Simulation summary

With DFT-HSE06, we obtain for LuTlSe2 (R-3m, No. 166) a computed band gap of 1.35 eV.
Calculations on PbMgRb2 (P4/nmm, No. 129) with DFT-r2SCAN yield a density of 3.43 g/cm3, a cohesive energy Ec of 1.69 eV per atom and a N(EF) of 0.78 per eV per atom.
With DFT-r2SCAN, we obtain for NpNaF6 (Fm-3m, No. 225) (remark: the magnetic order is undecided) a net magnetic moment μ of 0.25 μ_B/atom.
Calculations on RuSe2 (I-42d, No. 122) with DFT-HSE06 yield a computed band gap of 0.00 eV. Measurements on RuSe2 (Pa-3) find a band gap of 0.9 eV.
Calculations on AlTiRh2 (P4/mmm, No. 123) with DFT-r2SCAN yield a density of 8.27 g/cm3, an energy relative to the most stable decomposition products of 82 meV per atom, a cohesive energy Ec of 5.78 eV per atom and a N(EF) of 0.64 per eV per atom.
With DFT-r2SCAN, we obtain for Ag3SbS4 (R3c) a V/N of 22.0 Å^3/atom.
Calculations on BrF2 (P1) with r2SCAN+rVV10 yield a heat of formation of -0.80 eV per atom.
With DFT-r2SCAN, we obtain for K2CS3·2H2O (P1, No. 1) a r2SCAN-calculated ε_inf of 2.92.
Calculations on Bi3SeS2I3 (P63cm, No. 185) with r2SCAN+D4 yield a computed band gap of 2.04 eV.
Calculations on RhCuLa2O6 (R-3, No. 148) (transition: Curie) with PBE+U linear response, Monte Carlo yield a Curie point from linear-response theory of 291 K.
Calculations on PdBaS2 (Cmcm, No. 63) with optB86b-vdW yield a heat of formation of -1.32 eV per atom.
With HSEsol, we obtain for PdCs2Br5 (P4/mmm, No. 123) a V/N of 36.9 Å^3/atom.
Calculations on double perovskite TaAlCa2O6 with DFT-r2SCAN yield a bulk modulus B of 192 GPa.
Calculations on USb2O6 (C2/m, No. 12) with DFT-PBE yield a heat of formation of -2.08 eV per atom.
Calculations on K3(BH4)(B12H12) (R3) with GW (G0W0@r2SCAN) yield a computed band gap of 8.32 eV.
Calculations on Mg3PN (P63/mmc) with r2SCAN+rVV10 yield a heat of formation of -0.83 eV per atom.
Calculations on SnCsI3 (Cmcm, No. 63) with r2SCAN+rVV10 yield a heat of formation of -1.06 eV per atom.
Calculations on TiCdNa2S4 (P2/c, No. 13) with r2SCAN+rVV10 yield a density of 3.53 g/cm3, an energy relative to the most stable decomposition products of 25 meV per atom and a cohesive energy Ec of 3.91 eV per atom.
With DFT-HSE06, we obtain for VBr5 (Pmmn, No. 59) a computed band gap of 1.45 eV.
With DFT-PBE, we obtain for TaCr2O6 (P42/mnm, No. 136) a heat of formation of -2.28 eV per atom.
With DFT-PBE, we obtain for MgK4Sb2 (R-3m, No. 166) a net magnetic moment μ of 0.00 μ_B/atom.
With DFT-r2SCAN, we obtain for Nb2FeB2 (P4/mbm) (no spin) a computed band gap of 0.00 eV.
Calculations on MnTiF6 (R-3) with DFT-PBE yield a density of 2.87 g/cm3, an energy relative to the most stable decomposition products of -67 meV per atom and a cohesive energy Ec of 5.06 eV per atom. As measured, MnTiF6 (VF3 type, R-3c) has a density of 3.09 g/cm³ (powder, X-ray density).
With r2SCAN+rVV10, we obtain for Pb15Nb2S3 (P-6m2, No. 187) a net magnetic moment μ of 0.00 μ_B/atom.
With PBEsol against the same mixture, we obtain for Pt2C2O2Cl3 (Cm, No. 8) (compare: mixture) a PBEsol decomposition energy ΔE_decomp (compound minus competing-phase mixture) of 107 meV per atom.
With DFT-PBE, we obtain for Ga2(HPO3)3·H2O (P1) a heat of formation of -1.54 eV per atom.
Calculations on Zn2Be2Ir4Ca (I4/mmm, No. 139) with DFT-r2SCAN yield a bulk modulus B of 120 GPa.
Calculations on Ag3Pt2Ba (P6/mmm, No. 191) with DFT-r2SCAN yield a density of 11.19 g/cm3, an energy relative to the most stable decomposition products of 116 meV per atom, a cohesive energy Ec of 3.98 eV per atom and a N(EF) of 0.28 per eV per atom.
Calculations on MnCo3 (Pmmn) with DFT-r2SCAN yield a maximum local magnetic moment of 3.38 μB, a Js of 2.23 T, a magnitude of the spin polarisation P at the Fermi energy of 69 % and a magnetic energy difference ΔE = E_other − EFM (lowest-energy other order) of 56.5 meV per magnetic atom. As measured, Co0.75Mn0.25 (alloy, Fm-3m) has an ordered moment of 0.6 μB (for Co, average moment) and a saturation moment per atom of 0.5 μB (magnetisation).
Calculations on Pd3Pb2Te2 (Pmmn) with DFT-PBE yield a net magnetic moment μ of 0.00 μ_B/atom.
With DFT-r2SCAN, we obtain for ZrTiF6 (Fm-3m) a heat of formation of -3.71 eV per atom.
With DFT-r2SCAN, we obtain for AlCrSi (P4/nmm, No. 129) a density of 4.65 g/cm3, an energy relative to the most stable decomposition products of 49 meV per atom, a cohesive energy Ec of 4.11 eV per atom and a N(EF) of 0.20 per eV per atom.